DFT results

PBEsol run on Ge2C (P3m1, no. 156), using the Si2C cell parameters finished: mean distance to the nearest neighbour = 1.982 Å, mean distance from the Ge site to its first shell of neighbours = 2.099 Å
PBE run on Ti2CN (P4/mmm, no. 123), (100) biaxial strain, ε_∥ = +1.5%, ε_⊥ = 0 finished: density of states within about 0.2 eV of the Fermi level = 0.333 states/eV per atom, mean Fermi velocity = 5.746 10⁵ m/s, energy relative to the unstrained cell = 8.465 meV/atom, mean in-plane stress, positive in tension = 9.107 GPa
MACE-MPA-0 (machine-learned potential) run on NdGdV2O6 (P4/mmm, no. 123) finished: shear modulus (Hill average) = 45.09 GPa, Young's modulus (Hill average) = 125.2 GPa, elastic constant C11 = 281.6 GPa, elastic constant C12 = 141.3 GPa, elastic constant C13 = 137.9 GPa, elastic constant C33 = 284.2 GPa
r²SCAN run on PtSi (Fm-3m, no. 225), 12 GPa finished: volume = 14.9 Å³/atom; vs measured: PtSi (Pnma) at ambient pressure: volume = 14.79 Å³/atom (diffraction)